DFT results

[r2SCAN+rVV10] RbPaSeS₂ (space group P4/mmm): m_e* (DOS) = 7.9 m0, electron effective density of states (Nc) at room temperature = 5.5e+20 per cm³, CB1–CB2 separation = 0.00 eV, hole effective mass = 0.57 m0, hole DOS effective mass = 1.9 m0, effective DOS N_v (T = 300 K) = 6.4e+19 per cm³
[DFT-HSE06] Tl₄PaU₃O₁₂ (space group Im3̄m): theoretical band-gap energy = 3.67 eV
[DFT-HSE06] AgCuI₂Br₆ (space group P1̄): largest sphere-integrated Cu moment magnitude = 0.52 μ_B, largest sphere-integrated Ag moment magnitude = 0.21 μ_B, largest sphere-integrated I moment magnitude = 0.11 μ_B
[DFT-r2SCAN] YbMgCdP₂ (space group P3m1): energy separation ΔE to the next valence band = 0.00 eV
[DFT-HSE06] HfSbH (space group P6̄m2): theoretical band-gap energy = 0.25 eV
[r2SCAN+rVV10] CuCrTe₄ (space group C2/m): electronic DOS at the Fermi energy = 0.23 per eV per atom
[DFT-HSE06] Li₂PbNpSe₄ (space group P2/m): theoretical direct gap E_g^dir = 1.21 eV
[r2SCAN+U] Ra₂CrUO₆ (space group Fm3̄m): Cr–O nearest-neighbor distance = 2.05 angstrom, U–O nearest-neighbor distance = 2.16 angstrom, Ra–O nearest-neighbor distance = 2.98 angstrom
[DFT-r2SCAN] LiNbO3-type FeScO₃: Néel temperature = 630 K, mean-field critical temperature = 857 K, Curie–Weiss temperature = -791 K, width of the magnon spectrum = 96 meV, fastest spin-wave speed = 34 km s⁻¹ [experiment: Néel temperature 545 K]
[DFT-HSE06] Rb₃Li₂UBr₉ (space group P3̄m1): theoretical band-gap energy = 2.89 eV
[DFT-r2SCAN] Cu₂Ni₃Se₈ (space group C2/m): Cu 3d orbital occupancy per atom = 9.6, occupied Cu 3d band centre relative to E_F = -2.99 eV, Ni 3d orbital occupancy per atom = 8.6, occupied Ni 3d band centre relative to E_F = -2.73 eV, Se 4p orbital occupancy per atom = 4.4, occupied Se 4p band centre relative to E_F = -3.80 eV
[DFT-r2SCAN] barium chromate (BaCrO₄) (space group Cmcm): bandgap pressure coefficient α_P = -18.4 meV/GPa, theoretical change in band gap per unit volumetric strain = 0.80 eV, theoretical direct band gap deformation potential ∂E_g,dir/∂ln V = 0.80 eV, modulus of hydrostatic compression = 43.5 GPa [experiment: BaCrO4 (Pnma): bulk modulus 53.3 GPa (powder, synchrotron X-ray diffraction in a diamond-anvil cell with helium)]